First-principles data

TiRuIrAl in P4mm | PET-MAD-S 1.6 (machine-learned potential) | volume 14.1 Å³ per atom
HfZrGeTiO₈ in #82 | r2SCAN | volume 10.3 Å³ per atom
Se in P3121 | PBE+D3(BJ) | volume 24.2 Å³ per atom; vs expt.: volume 26.10 Å³/atom (diffraction)
ordered In₀.₂₅Ga₀.₇₅Te in #121 | r2SCAN | volume 29.9 Å³ per atom
rock-salt silver chloride | vdW-DF-cx | volume 20.9 Å³ per atom; vs expt.: volume 21.33 Å³/atom (diffraction)
Zn₃STe₂ in #8 | PBE | volume 26.2 Å³ per atom
GaB3Sb2P2 in Cmm2 | MACE-MPA-0 (machine-learned potential) (remark: doubtful: it relaxed to a cell whose proportions differ from the given one's by over 8%) | volume 16.8 Å³ per atom
Ni₆PGa₂ in #189 | PBEsol | volume 11.3 Å³ per atom
MgZnCl4 in P2/m | PET-OMAD-S+D3(BJ) (machine-learned potential) | volume 20.4 Å³ per atom
MnP-type nickel monosilicide | PBEsol | volume 11.8 Å³ per atom; vs expt.: volume 12.10 Å³/atom (diffraction)
BiInTe₃ in #12 | PBE+D3(BJ) | volume 32.1 Å³ per atom
ordered Ta₀.₂₅Nb₀.₇₅NO in #8 | MACE-MPA-0 (machine-learned potential) | volume 14.1 Å³ per atom